First-principles data

Within DFT (PBEsol), Ni6Ca2P5 [I4/mmm, tetragonal] (at p = 6 GPa) is found to have a calculated band gap of 0.00 eV.
ordered AlSe0.625S0.375 [Pm, monoclinic] (+2.4% (001) biaxial strain, out-of-plane dimension fixed) was studied in GLLB-SC, where its calculated band gap equals 2.18 eV.
Within DFT-LDA, Fe4RbBaAs4 [Cmmm, orthorhombic] is found to have a calculated band gap of 0.00 eV.
B2 AlIr [Pm-3m, cubic] (-2% axial strain in the [111] direction) was studied in DFT (PBE), where its calculated band gap equals 0.00 eV.
monoclinic HfO2 [P21/c] (at 7.5 GPa) was studied in HSE06@PBE, where its calculated band gap equals 6.20 eV. In the lab, HfO2 (monoclinic, P21/c) at ambient pressure shows a band gap of 6.0 eV (approximate).
rock-salt indium arsenide [Fm-3m, cubic] was studied in HSE06 hybrid DFT, where its calculated band gap equals 0.00 eV. Measurements on InAs (F-43m) find a band gap of 0.35 eV (bulk).
Within r2SCAN0, cesium hexabromostannate [Fm-3m, cubic] (in the Cs2SnI6 lattice) is found to have a calculated band gap of 3.84 eV.
ordered CsPbCl1.5Br1.5 [P4mm, tetragonal] was studied in HSE06@PBE, where its calculated band gap equals 2.32 eV. In experiments on CsPbCl1.5Br1.5 (alloy, Pnma), the band gap is 2.6 eV (diffuse reflectance).